crystal & space group & system & measured & functional & remark & result \\
\hline
H|Ge1Si1|H at +0.5% strain with 9×10¹² holes per cm² & - & - & - & Quantum ESPRESSO (PBE, charged gate) & - & Stark-effect gap shift ΔE_g 22 meV; applied gate voltage -0.696 V; capacitive equivalent oxide thickness (CET) 1.72 nm \\
antiperovskite La₃SnN & - & (211) slab & - & r2SCAN+rVV10 & - & specific surface energy 1.11 J m⁻² \\
Ra₂YTaO₆ & Fm3̄m & - & - & r2SCAN & - & ρ 8.73 g/cm^3; energy relative to competing phases -91 meV/atom; cohesive energy per atom 6.62 eV per atom \\
Na-doped SnS (10^18.4 cm⁻³) grown at 300 °C with an anion share of 1 & - & - & - & VASP (PBEsol with hybrid band edges) & an upper limit & decimal logarithm of the compensation charge density in cm⁻³ 12 \\
LaLuAl2O6 & R3 & - & - & r2SCAN & - & total (electronic + ionic) dielectric constant 22.0 \\
GaAs: GaAs with 1 B and 2 H added, and 1 Ga removed, in charge state −2, structure b9acfc & - & - & - & our DFT code (PBEsol) & - & E − E_initial 0.72 eV \\
Ba₃GeO₅ & P4/ncc & - & - & r2SCAN & - & magnetic moment per atom 0.00 μB per atom \\
H3CO–Si–Si(O)–H dimers at +1% strain & - & - & - & PBE & - & destabilisation due to strain and steric congestion 1.15 eV per dimer \\
SrGaSiH & P3m1 & - & volume = 19.00 Å³/atom (diffraction) & r2SCAN+rVV10 & - & mean atomic volume 18.5 Å3/atom \\
GeF3(NMe2), 200 °C & - & - & - & B3LYP-D3(BJ) saddle energies with OrbMol vibrations in transition-state theory & - & log₁₀ of the selectivity S for oxide 0.73 \\
CdO & Fm-3m & - & formation enthalpy = -258.4 kJ/mol (298 K, Kubaschewski thermochemical tables) & r2SCAN+rVV10 & - & ΔH_f -1.31 eV per atom \\
Lu₂Cu₇ & C2/m & - & - & r2SCAN & - & mean atomic volume 14.5 Å3/atom \\
Be4TeSe3 & R3m & (11-20) surface & - & band alignment in G0W0 (on r2SCAN's bands) & - & ionization energy (G0W0) 6.14 eV \\
Se center in Al₁₂Ga₃₆N₄₈ at +1% lattice strain & - & - & - & HSE (32% exact exchange) & - & excess energy over the unstrained binary constituents 2 meV per cation \\
Li₂MgPb & F4̄3m & - & - & r2SCAN & - & ρ 5.03 g/cm^3; cohesive energy per atom 2.26 eV per atom; DOS at E_F 0.084 per eV per atom \\
Hf4CS & R3m & - & - & r2SCAN & - & ΔH_f -0.97 eV per atom \\
NaPt3B & Pm-3m & (210) surface & - & r2SCAN+rVV10 & - & specific surface energy 1.69 J m⁻² \\
NaAlSe₂ & I4/mcm & - & - & r2SCAN & - & calculated band gap E_g 2.99 eV \\
CaNi₂As₂ & I4/mmm & - & - & PBE & - & ρ 6.07 g/cm^3; energy relative to competing phases -36 meV/atom; cohesive energy per atom 4.14 eV per atom; DOS at E_F 0.50 per eV per atom \\
NbSiAs₂Te & P3m1 & - & - & r2SCAN+rVV10 & - & ΔH_f -0.33 eV per atom \\
lithium-doped Cu₂O with a dopant concentration of 10^19.6 cm⁻³, grown at 990 °C with anion share 0.45 and a hydrogen partial pressure of 10^0 bar & - & - & - & VASP (PBEsol with hybrid band edges) & hydrogen from H2 or its compound with the anion, whichever gives it the lower chemical potential & acceptor ionization energy E_A 0.145 eV; decimal logarithm of the compensation charge density in cm⁻³ 19.37; decimal logarithm of the solubility in atoms per cubic centimetre 21.20; supersaturation of the dopant -0.402 eV \\
Si: silicon with 1 Cu, 1 Si and 2 H added, in charge state +1, structure d75f46 & - & - & - & our DFT code (PBEsol) & - & E − E_initial -0.52 eV \\
SrAuSi & I4̄m2 & (105) slab & - & r2SCAN & - & specific surface energy 0.83 J m⁻² \\
LiMgH₃ & R3̄ & - & - & r2SCAN & - & mean atomic volume 9.6 Å3/atom \\
BaAgBi & P6₃/mmc & (101̄2) slab & - & r2SCAN+rVV10 & - & specific surface energy 0.71 J m⁻² \\
matlockite (PbClF) & P4/nmm & - & - & DD-RSH-CAM with spin-orbit coupling & - & calculated DD-RSH-CAM minimum direct gap minus fundamental gap 0.13 eV \\
SmSc(BO₃)₂ & R3̄ & - & - & r2SCAN & 4f moments left out & magnetic moment per atom 0.00 μB per atom \\
NaBaI₃ & R3̄ & - & - & an estimate of Eu²⁺'s light (r2SCAN+U ΔSCF and a learned potential's force constants, scaled to measurement) & - & estimated Eu²⁺ 5d–4f emission energy 2.81 eV \\
La₂Pt₂O₇ & Fd3̄m & - & - & LDA & - & ρ 9.23 g/cm^3 \\
α-ZrNBr & - & - & - & HSE06 & - & calculated band gap E_g 2.88 eV \\
Tl₃NbS₄ & I4̄3m & - & - & r2SCAN with spin-orbit coupling & - & r2SCAN spin splitting at the conduction band minimum 0.000 meV; Rashba coupling strength α_R at the bottom of the conduction band in r2SCAN 0.00 eV Å; ΔE_valley (VBM, r2SCAN) 0.000 meV \\
16 um 3C-C with 4E15/cm3 doping & - & - & - & PBE bands corrected to HSE06 with PBE electron-phonon scattering, in energy-diffusion and device equations & - & BV 2610 V \\